Y5Sn3 (P63/mcm): calculated and measured properties

Lattice constant c: calculated: r2SCAN meta-GGA 6.595 Å; HSE06 hybrid DFT 6.578 Å; LAK 6.661 Å; BLYP 6.712 Å; MS2 6.645 Å; PBE0 6.577 Å; BEEF-vdW 6.569 Å; DFT (PBE) 6.581 Å; DFT-LDA 6.411 Å; optB86b-vdW 6.516 Å; DFT (PBEsol) 6.477 Å; vdW-DF2 6.721 Å; rVV10 6.586 Å; vdW-DF3-opt2 6.515 Å | experiment: 6.536 Å (hexagonal, hP16)
Volume: calculated: MS2 29.45 Å³/atom; BLYP 29.82 Å³/atom; DFT-LDA 26.75 Å³/atom; r²SCAN+rVV10 28.3 Å³/atom; r²SCANh 28.57 Å³/atom; HSE06 hybrid DFT 28.47 Å³/atom; SevenNet-0 (machine-learned potential) 28.81 Å³/atom; LAK 29.68 Å³/atom; revPBE+D3 27.43 Å³/atom; r2SCAN meta-GGA 28.64 Å³/atom; DFT (PBEsol) 27.46 Å³/atom; PBE0 28.42 Å³/atom; optB86b-vdW 27.96 Å³/atom; B3LYP 29.3 Å³/atom | experiment: 28.03 Å³/atom (diffraction)
Formation energy: calculated: r2SCAN meta-GGA -0.866 eV/atom; DFT (PBEsol) -0.825 eV/atom; DFT (PBE) -0.777 eV/atom; r²SCAN0 -0.916 eV/atom; HSE06 hybrid DFT -0.879 eV/atom; PBE0 -0.883 eV/atom; BEEF-vdW -0.738 eV/atom; B3LYP -0.816 eV/atom; DFT-LDA -0.84 eV/atom; optB86b-vdW -0.82 eV/atom; revPBE -0.754 eV/atom; r²SCAN+D3 -0.896 eV/atom; HSEsol -0.924 eV/atom; HSE06, corrected for spin-orbit coupling -0.881 eV/atom | experiment: -582.4 kJ/mol, or -0.7545 eV/atom (formation enthalpy, calorimetry)